HSE06+D3 gives Sb2Te3 (space group P-3m1, trigonal) a computed band gap of 0.60 eV. As measured, Sb2Te3 (R-3m) has a band gap of 0.3 eV (300 K).

HSEsol gives the (100) surface plane of Y4N3 (space group I4/mmm, tetragonal) (12.2 Å film) a computed band gap of 0.00 eV.

HSE gives SrCoZnP (space group P4/nmm) a computed band gap of 0.00 eV.

PBEsol+DMFT predicts that the (100) surface plane of B19 TiAu martensite (9.2 Å film) has a computed band gap of 0.00 eV.

HSE predicts that a two-dimensional (2D) nanosheet of SnAt2 (space group P6_3mc, hexagonal) (1 layer) has a computed band gap of 2.13 eV.

HSE predicts that the (001) surface plane of Pd8InSn2 (space group Immm, orthorhombic) (18.2 Å film) has a computed band gap of 0.00 eV.

HSE gives the (001) surface of WHg2TlF6 (space group Immm) (9.7 Å film) a computed band gap of 0.00 eV.

HSE predicts that the (110) surface plane of Y2CuO4 (space group Cmce, orthorhombic) (7.4 Å film) has a computed band gap of 0.00 eV.

HSE gives the (001) surface of Ca4PdIn (space group C2/c) (5.6 Å film) a computed band gap of 0.00 eV.

DFT-LDA gives Sc2GaAlN4 (space group C2/m, monoclinic) a computed band gap of 1.00 eV.

optPBE-vdW predicts that Cd5ZnO6 (space group C2/m, monoclinic) has a computed band gap of 0.00 eV. Experimentally, Cd5ZnO6 (alloy, Fm-3m) has an optical gap of 2.88 eV (film, optical absorption).

HSE predicts that MgZn3S3Se (space group P3m1) has a computed band gap of 2.79 eV.

rev-vdW-DF2 predicts that YScN2 (space group I41/amd) (remark: doubtful: the gap is so narrow that the bands may be crossed or inverted) has a computed band gap of 0.06 eV.

HSE06+D3(BJ) predicts that W3Mo2S6Se4 (space group Cm, monoclinic) has a computed band gap of 1.50 eV.

HSE gives the (110) surface plane of half-Heusler MnRhSb (8.5 Å film) a computed band gap of 0.00 eV.

HSEsol gives the (010) surface plane of GaAl2AsSb2 (space group Cm, monoclinic) (8.5 Å film) a computed band gap of 1.38 eV.